Simulation summary

| formula | symmetry | case | method | remark | maximum zone-center phonon frequency (no LO-TO splitting) [cm^-1] | experiment |
|---|---|---|---|---|---|---|
| Cd3 Ir2 Pd1 | Cmmm, No. 65 | - | HSE06 | without LO-TO splitting | 192 | - |
| Ir1 Sr1 Zn2 | R3m, No. 160 | (0001) plane strained biaxially by -4.5%, remaining dimensions unchanged | SevenNet-l3i5 (machine-learned potential) | without LO-TO splitting | 252 | - |
| hexagonal-diamond Ge | - | - | vdW-DF3-opt2 | without LO-TO splitting | 287 | highest zone-centre phonon 299 cm⁻¹ (4-layer polytype, powder, Raman) |
| Ag1 I6 Li1 Pb2 | R3, No. 146 | at a pressure of 2 GPa | PBEsol | without LO-TO splitting | 247 | - |
| Sc3ZnO | Pm-3m | - | SevenNet-l3i5 (machine-learned potential) | without LO-TO splitting | 350 | - |
| Ag1 In1 Ti1 | P63/mmc, No. 194 | - | PBEsol | without LO-TO splitting | 197 | - |
| chalcopyrite AgGaTe2 | - | - | PBEsol | without LO-TO splitting | 200 | - |
| Al4 Lu1 Nb1 | F-43m, No. 216 | - | r2SCAN | without LO-TO splitting | 500 | - |
| rhombohedral LaAlO3 | R-3c | -1.5% biaxial strain in the (0001) plane | r2SCAN+D3(BJ)-ATM | without LO-TO splitting | 806 | - |
| Ba3 La1 | P4/mmm, No. 123 | - | PBEsol | without LO-TO splitting | 76 | - |
| MgCdCu | P4/nmm | - | PET-MAD-S 1.6 (machine-learned potential) | without LO-TO splitting | 254 | - |
| V2Co3Ni | Cmmm | at 5 GPa | HSE06 | without LO-TO splitting | 337 | - |
| ordered CoAl0.75Ga0.25Ge | I4mm, No. 107 | - | PET-OMat-S (machine-learned potential) | without LO-TO splitting | 347 | - |
| Co2 Cu1 Ti3 | P4/mmm, No. 123 | +1.5% biaxial strain parallel to (001) | PET-OMat-S (machine-learned potential) | without LO-TO splitting | 273 | - |
| ordered ScSe0.5S0.5 | P63/mmc, No. 194 | - | PET-OMat-S (machine-learned potential) | without LO-TO splitting | 350 | - |
| Ca1 In1 S1 Se1 | R3m, No. 160 | - | PET-MAD-S 1.6 (machine-learned potential) | without LO-TO splitting | 224 | - |